First-principles data

Compound & Symmetry & System & Theory & Remark & Result & observed \\
\hline
tetragonal Cu2GaBO4 & I-4, no. 82 & - & SevenNet-0 (machine-learned potential) & - & highest Γ-point phonon frequency of the simulation cell 787.1 1/cm & - \\
hexagonal RbBaSb & P6_3/mmc, no. 194 & - & HSE06 hybrid DFT & - & calculated lowest direct bandgap 0.455 eV; reciprocal of the direction-averaged inverse hole effective mass 0.188 mₑ & - \\
monoclinic CaS2 & C2/c, no. 15 & - & DFT-LDA & - & softest optical mode frequency at q = 0 (negative if unstable) 103.2 1/cm & - \\
tetragonal YTaGa & P4/nmm, no. 129 & - & SevenNet-l3i5 (machine-learned potential) & - & Voigt–Reuss–Hill shear modulus 18.42 GPa; Young's modulus (Voigt–Reuss–Hill average) 51.75 GPa; single-crystal elastic constant C11 113.6 GPa; single-crystal elastic constant C12 96.67 GPa; single-crystal elastic constant C13 61.72 GPa; single-crystal elastic constant C33 144.9 GPa & - \\
monoclinic CdGeAsSb & Cc, no. 9 & - & SevenNet-0 (machine-learned potential) & without LO-TO splitting & top zone-centre optical mode 211 1/cm & - \\
monoclinic Nb3VS10 & Pm, no. 6 & - & rVV10 & - & highest Γ-point phonon frequency of the simulation cell 510.0 1/cm & - \\
trigonal Y3AsBi2 & P-3m1, no. 164 & - & r2SCAN meta-GGA & - & theoretical density 7.222 g cm⁻³; avg. NN distance r_NN 3.046 Å; lattice parameter along the a axis 4.329 Å; lattice constant c 10.76 Å; mean distance between the arsenic site and the 6 closest atoms 2.966 Å & - \\
trigonal BaLa & P-3m1, no. 164 & - & HSE03+SOC & - & average DOS within approximately ±0.2 eV of the Fermi level 1.412 states/eV per atom; Voigt–Reuss–Hill shear modulus 7.12 GPa; Young's modulus (Voigt–Reuss–Hill average) 18.40 GPa; single-crystal elastic constant C11 27.15 GPa; single-crystal elastic constant C12 12.71 GPa; single-crystal elastic constant C13 5.23 GPa & - \\
tetragonal ordered Mg0.5Zn0.5O & P-4m2, no. 115 & +1% strain applied along the [001] axis & DFT (PBEsol) & - & calculated band gap 1.90 eV & Mg0.5Zn0.5O (alloy): band gap = 4.5 eV (film) \\
monoclinic ordered PbHf0.5Ti0.5O3 & Cm, no. 8 & - & SCAN+rVV10 & - & effective mass of electrons 0.38 mₑ & - \\
B20 RuGe & P213 & -1% uniaxial strain along [110] & DFT (PBEsol) & - & softest optical mode frequency at q = 0 (negative if unstable) 117.0 1/cm & - \\
orthorhombic ordered GaP0.4As0.4Sb0.2 & Imm2, no. 44 & in the Al5P2As2Sb lattice & DFT (PBEsol) & - & calculated band gap 0.34 eV & - \\
monoclinic ordered Sr2Cd0.5Hg0.5As2 & Cm, no. 8 & +1% biaxial strain parallel to (001) & PET-OMat-S (machine-learned potential) & - & volume 29.8 A^3/atom & - \\
rhombohedral SrSbO3 & R-3, no. 148 & - & r2SCAN meta-GGA & doubtful & reciprocal of the direction-averaged inverse hole effective mass 0.926 mₑ & - \\
tetragonal Mn2CoZn & P4mm, no. 99 & +0.75% biaxial strain parallel to (100) & DFT (PBEsol) & doubtful; without LO-TO splitting & top zone-centre optical mode 271 1/cm & - \\
cubic BaSi2 & P4_332, no. 212 & - & DFT-LDA & - & volume 24.1 A^3/atom & BaSi2 (P-3m1): volume = 25.20 Å³/atom (diffraction) \\
cubic Sr2AuSb & Fm-3m, no. 225 & - & PET-OMAD-S (machine-learned potential) & - & K_0 42 GPa & - \\
trigonal EuLaZn3In & P3m1, no. 156 & - & r2SCAN meta-GGA & - & K_0 45 GPa & - \\
TaIrSi & F-43m & -2.25% biaxial strain in the (001) plane, other dimensions held & DD-r2SCANH & - & calculated band gap 1.16 eV & - \\
orthorhombic W3Ru & Immm, no. 71 & - & DFT (PBEsol) & without LO-TO splitting & top zone-centre optical mode 215 1/cm & - \\
trigonal NbZrS3Te & P3m1, no. 156 & - & rVV10 & - & softest optical mode frequency at q = 0 (negative if unstable) 28.24 1/cm & - \\
cubic CaH2 & Fm-3m, no. 225 & - & HSE06 hybrid DFT & - & calculated band gap 1.07 eV & - \\
rhombohedral Ti4WV3C4 & R3m, no. 160 & - & SG4 & - & calculated band gap 0.00 eV & - \\
SnSi5C2 & Amm2 & - & mBEEF & - & formation energy 0.40 eV/atom & - \\
orthorhombic LaLuAg2Cu2Zn6 & Imm2, no. 44 & - & PET-MAD-S 1.6 (machine-learned potential) & - & volume 17.0 A^3/atom & - \\
rhombohedral ZnO & R3m, no. 160 & +1.5% strain applied along the [0001] axis & DFT (PBEsol) & - & softest optical mode frequency at q = 0 (negative if unstable) 76.33 1/cm & - \\
rock-salt TaC & Fm-3m & -1% biaxial strain in the (110) plane & AM05 & - & softest optical mode frequency at q = 0 (negative if unstable) 571.4 1/cm & - \\
monoclinic Mo3S4SeTe & Cm, no. 8 & pressurized to 6 GPa & HSE06+D3(BJ) & - & calculated lowest direct bandgap 1.750 eV & - \\
tetragonal RbLi2BN2 & I4/mmm, no. 139 & in the KLi2BN2 lattice & HSEsol & - & calculated lowest direct bandgap 4.877 eV & - \\
rhombohedral Ag3AsO4 & R3c, no. 161 & - & DFT-LDA & - & volume 13.6 A^3/atom & Ag3AsO4 (P-43n): volume = 14.31 Å³/atom (diffraction) \\
monoclinic ordered Mg0.5Zn0.5S0.25Te0.75 & Pm, no. 6 & - & OFR2 & - & reciprocal of the direction-averaged inverse hole effective mass 0.361 mₑ & - \\
monoclinic ordered In0.25Al0.75P & Cm, no. 8 & - & DFT (PBEsol) & - & volume 21.6 A^3/atom & - \\